First-principles data

Formula & Symmetry & System & lab value & Theory & Remark & Result \\
\hline
TaW5Mo4 & P4/mmm & +1.5% biaxial strain in the (001) plane & - & r2SCAN & - & cell parameter a 3.221 Å; lattice constant c 15.75 Å; density ρ 15.08 g/cc; average nearest-neighbor distance 2.761 Å; shortest W–neighbor distance in the first coordination shell 2.751 Å; d_max from W to its first coordination shell 2.804 Å \\
Mg4Zn3CdSe8 & C2 & - & - & HSE06 & - & cell parameter a 8.315 Å; lattice parameter b 11.74 Å; lattice constant c 8.320 Å; density ρ 4.242 g/cc; average nearest-neighbor distance 2.508 Å; angle β between the conventional lattice vectors a and c 90.00 deg \\
Ta2MoWN2 & P21/m & - & - & r2SCAN & - & cell parameter a 6.167 Å; lattice parameter b 3.083 Å; lattice constant c 7.848 Å; density ρ 14.90 g/cc; average nearest-neighbor distance 2.197 Å; angle β between the conventional lattice vectors a and c 90.00 deg \\
defect chalcopyrite HgGa2Se4 & - & +2% uniaxial strain parallel to [001] & unstrained HgGa2Se4 (I-4): a = 5.7 Å; unstrained HgGa2Se4 (defect chalcopyrite, I-4): density 6.18 g/cm³ & r2SCAN & - & cell parameter a 5.765 Å; lattice constant c 11.06 Å; density ρ 5.923 g/cc; average nearest-neighbor distance 2.462 Å; shortest Hg–neighbor distance in the first coordination shell 2.675 Å; d_max from Hg to its first coordination shell 2.675 Å \\
C2H5O3Re & P21/c & under 6 GPa pressure & C2H5O3Re (P21/c): a = 6.421 Å (single crystal, 150 K, single-crystal X-ray diffraction, on the paper's own axes) & HSE06+D3 & - & cell parameter a 5.956 Å; lattice parameter b 4.545 Å; lattice constant c 14.66 Å; density ρ 4.562 g/cc; average nearest-neighbor distance 1.310 Å; shortest O–neighbor distance in the first coordination shell 1.701 Å \\
HfWMn4 & F-43m & +1.5% uniaxial strain parallel to [111] & - & r2SCAN & - & cell parameter a 6.776 Å; density ρ 12.43 g/cc; average nearest-neighbor distance 2.514 Å; shortest Hf–neighbor distance in the first coordination shell 2.788 Å; d_max from Hf to its first coordination shell 2.957 Å; average transverse strain -0.476 % \\
Ge4SnSTe4 & R-3m & - & - & r2SCAN & - & cell parameter a 4.197 Å; lattice constant c 51.37 Å; density ρ 6.049 g/cc; average nearest-neighbor distance 2.937 Å; shortest Te–neighbor distance in the first coordination shell 2.976 Å; d_max from Te to its first coordination shell 3.132 Å \\
PrAgAl3 & I4mm & - & - & PBEsol & - & cell parameter a 4.256 Å; lattice constant c 11.06 Å; density ρ 5.466 g/cc; average nearest-neighbor distance 2.653 Å \\
WMoRuCu & Pmm2 & under 5 GPa pressure & - & r2SCAN & - & cell parameter a 2.742 Å; lattice parameter b 4.327 Å; lattice constant c 4.711 Å; density ρ 13.20 g/cc; average nearest-neighbor distance 2.659 Å; shortest W–neighbor distance in the first coordination shell 2.690 Å \\
ZnRhTe & F-43m & - & - & r2SCAN & - & cell parameter a 6.129 Å; density ρ 8.535 g/cc; average nearest-neighbor distance 2.654 Å; shortest Rh–neighbor distance in the first coordination shell 2.654 Å; d_max from Rh to its first coordination shell 2.654 Å \\
Ga6N2P3As & P3m1 & - & - & r2SCAN & - & cell parameter a 3.676 Å; lattice constant c 18.01 Å; density ρ 4.840 g/cc; average nearest-neighbor distance 2.177 Å; shortest P–neighbor distance in the first coordination shell 2.289 Å; d_max from P to its first coordination shell 2.352 Å \\
urea phase IV (CH4N2O) & - & under 0.5 GPa pressure & - & rVV10 & doubtful & cell parameter a 3.717 Å; lattice parameter b 7.167 Å; ΔV/V0 -3.312 % \\